Computed values

## Mg5SSe4 (space group I4/mmm), +0.75% biaxial strain in the (001) plane
r2SCAN results
strain along the (001) plane normal: -0.440 %

## RbBaSbCl6 (space group P312, #149)
r2SCAN results
direction-averaged hole mass m_h (harmonic mean): 2.654 m_0

## VNO2F6 (space group Cmmm, #65)
PET-OMat-S+D3(BJ) (machine-learned potential) results
V/N: 13 Å^3/atom

## MgIrGa (space group I4mm)
PBEsol results
enthalpy of formation: -0.4 eV atom⁻¹

## RaHfO3 (space group Pm-3m, #221)
OFR2 results
conduction-band effective mass: 0.49 m_0

## SiGeO4 (space group Pnc2, #30)
DD-RSH-CAM results
theoretical E_g: 7.3 eV

## KRb3SeTe (space group R3m, #160)
RPA@r2SCAN results
Rb4SeTe–K4SeTe mixing energy (R-3m endmembers as reference): 11.34 meV atom⁻¹

## Si4C3Ge (space group Pmm2, #25), under 6 GPa pressure
LAK results
near-Fermi-level density of states (DOS, window half-width ≈ 0.2 eV): 0.091 states/eV per atom

## CsB3S5 (space group P1)
r2SCAN results
D_calc: 2.522 g cm⁻³
average distance from each atom to its closest neighbor: 2.009 Å
lattice constant a: 5.500 Å
lattice parameter b: 6.088 Å
unit-cell parameter c: 7.016 Å
avg. NN distance at the Cs site (16 neighbors): 3.909 Å

## Sn3Pb2Si3 (space group Amm2, #38)
r2SCAN results
V/N: 30 Å^3/atom

## Sr2OI2 (space group Ibam, #72), under biaxial strain of +2% in the (100) plane
PET-OMat-S+D3(BJ) (machine-learned potential) results
V/N: 32 Å^3/atom
experiment: unstrained Sr2OI2 (Ibam): volume = 31.09 Å³/atom (173 K, diffraction)

## Nb5Hf (space group C2/m), on the lattice of Nb5V
r2SCAN results
average distance from each atom to its closest neighbor: 2.780 Å
avg. NN distance at the Hf site (8 neighbors): 2.876 Å